Calculated properties

Q: What does SCAN+rVV10 give for rhombohedral GeBi₂Te₄ (R3̄m, no. 166)?
A: The theoretical bandgap is 0.46 eV.
In experiments on GeBi2Te4 (R-3m), the band gap is 0.23 eV.

Task: estimate the DFT-PBEsol result for TaRu5 (Cmmm) (remark: without LO-TO splitting).
Answer: top zone-centre optical mode 240 cm-1

Task: estimate the MN12-L result for rhombohedral Mg₂CdZn₂Se₅ (R3m, no. 160).
Answer: theoretical minimum vertical band gap 1.520 eV

Task: estimate the GLLB-SC result for 1T-platinum disulfide.
Answer: theoretical minimum vertical band gap 1.329 eV

Task: estimate the DFT (r2SCAN) result for RbAcSe2 (P63/mmc).
Answer: ρ_calc 5.320 g cm⁻³, average distance from each atom to its closest neighbor 3.237 Å, unit-cell edge length a 4.592 Å, lattice constant c 16.09 Å and average Se-site bond length (6 nearest neighbors) 3.338 Å

Q: What does PET-MAD-S 1.6 (machine-learned potential) give for sphalerite (zinc sulfide) (+2% strain applied along the [001] axis)?
A: The mean atomic volume is 19.7 Å^3/atom.
When unstrained ZnS (F-43m) is measured, the volume is 20.51 Å³/atom (diffraction).

Q: What does LDA (VWN) give for rhombohedral Mg₅Zn (R32, no. 155)?
A: The DOS within ~0.2 eV of E_F is 0.331 states/eV per atom.

Q: What does MACE-MPA-0 (machine-learned potential) give for monoclinic Ca₂PbWO₆ (C2/m, no. 12) (remark: doubtful: the cell and its end members may not have kept one structure)?
A: The mixing energy relative to Ca₃WO₆ and Pb₃WO₆ in the C2/m structure is 53.20 meV/atom.